Within PBE+U, tausonite (SrTiO3) (ε_biax = +2.4% in the (001) plane) is found to have a computed band gap of 2.0 eV. Measurements on unstrained SrTiO3 (Pm-3m) find a band gap of 3.2 eV (298 K). MoSb2 (space group No. 58) (in the CrSb2 lattice) was studied in TPSS, where its computed band gap equals 0.0 eV. Within HSE06, LiWO3 (space group No. 167) (in the LiOsO3 lattice) is found to have a computed band gap of 0.0 eV. Within WC, Tl2CdGeTe4 (space group No. 121) (under uniaxial strain of +2% in the [001] direction) is found to have a computed band gap of 0.0 eV. quartz-type GeO2 (ε_biax = +1.2% in the (0001) plane) was studied in PBE, where its computed band gap equals 3.1 eV. When unstrained GeO2 (hexagonal, quartz type, P3121) is measured, the band gap is 6.6 eV. Within HSE06@PBE, Ga2AlN3 (space group No. 156) is found to have a computed band gap of 3.7 eV. In the lab, Ga2AlN3 (alloy, P63mc) shows a band gap of 4.09 eV (film, photoluminescence peak). alpha′-Ag3In (space group No. 221) (under biaxial strain of +1.5% in the (110) plane, other dimensions fixed) was studied in PBEsol, where its computed band gap equals 0.0 eV. Within PBEsol, Ba2ZrTiO6 (space group No. 25) (ε_biax = -2.25% in the (001) plane) is found to have a computed band gap of 2.4 eV. Experimentally, unstrained Ba2ZrTiO6 (alloy, Pm-3m) has a band gap of 3.3 eV (diffuse reflectance). Within r2SCAN+rVV10, BaMnSb2 (space group I4/mmm) (at 1.5 GPa) is found to have a computed band gap of 0.0 eV. LiNbO2 (space group No. 194) was studied in GW (G0W0 from PBE) (remark: doubtful: the step to a band edge, which was taken from another method's bands, may not hold here), where its computed band gap equals 2.4 eV. Within r2SCAN, Rb2PdF6 (space group No. 225) is found to have a computed band gap of 2.7 eV. MgZnO2 (space group No. 166) was studied in GW (G0W0 from PBE), where its computed band gap equals 4.5 eV. Experiment gives Mg0.5Zn0.5O (alloy) a band gap of 4.5 eV (film, metastable solid solution). Sr2TiNbO6 (space group P4/mmm) (-3% biaxial strain in the (001) plane) was studied in LDA, where its computed band gap equals 0.0 eV. Cu12Sn3Sb (space group Pmm2) (+0.75% biaxial strain in the (001) plane) was studied in r2SCAN, where its computed band gap equals 0.0 eV. Within PBEsol, Zr5Nb (space group No. 25) is found to have a computed band gap of 0.0 eV. TiNbAl6 (space group No. 65) (under uniaxial strain of -1.5% in the [100] direction) was studied in optB88-vdW, where its computed band gap equals 0.0 eV.